fluorite-type SrF2 by GGA-PBE -> cell volume per atom 16.9 Å3/atom [experiment: volume = 15.54 Å³/atom (diffraction)]
BeZnS2 [P-4m2], -3.6% uniaxial strain along [001] by GGA-PBEsol -> cell volume per atom 16.4 Å3/atom
trigonal InBP2 [P3m1] by GGA-PBEsol -> cell volume per atom 17.7 Å3/atom
TiPtSi [F-43m] by DFT-LDA -> cell volume per atom 16.3 Å3/atom
cubic WRe [Pm-3m] by PET-OMat-S (machine-learned potential) -> cell volume per atom 15.6 Å3/atom
Pt [Fm-3m], -1.5% biaxial strain in the (001) plane by SevenNet-l3i5 (machine-learned potential) -> cell volume per atom 15.6 Å3/atom [experiment: unstrained Pt (Fm-3m): volume = 15.09 Å³/atom (diffraction)]
cubic KTaO3 [Pm-3m] by GGA-PBEsol -> cell volume per atom 12.7 Å3/atom [experiment: volume = 12.69 Å³/atom (298 K, diffraction)]
γ-Cu3Sn by GGA-PBE -> cell volume per atom 14.7 Å3/atom [experiment: Cu3Sn (Cmcm): volume = 14.29 Å³/atom (293 K, diffraction)]